First-principles data

BaCu3O4 (Cmmm) was studied in MACE-MPA-0 (machine-learned potential), where its average volume per atom equals 15.6 A^3/atom. In the lab, it shows a volume of 14.97 Å³/atom (diffraction).